crystal, symmetry, system, theory, volume per atom [A^3/atom], expt.
orthorhombic SrSc2Se4, "Pnma, #62", -, r²SCAN+rVV10, 24.5, -
orthorhombic ThRu4As10P2, "Pmmm, #47", -, r2SCAN, 17.8, -
orthorhombic LaTe3, "Cmcm, #63", -, vdW-DF3-opt2, 31.9, -
Mg3Ag, Pm-3m, -, PBEsol, 19.5, -
NiHg, Pm-3m, -, r2SCAN, 15.1, NiHg (P4/mmm): volume 13.98 Å³/atom (diffraction)
monoclinic Bi4Te, "Cm, #8", no spin, r²SCAN+rVV10, 35.0, -
Na4Ca2O, P-3m1, -, r2SCAN, 29.7, -
tetragonal LiMg4InSi, "P4/mmm, #123", -, r2SCAN, 20.7, -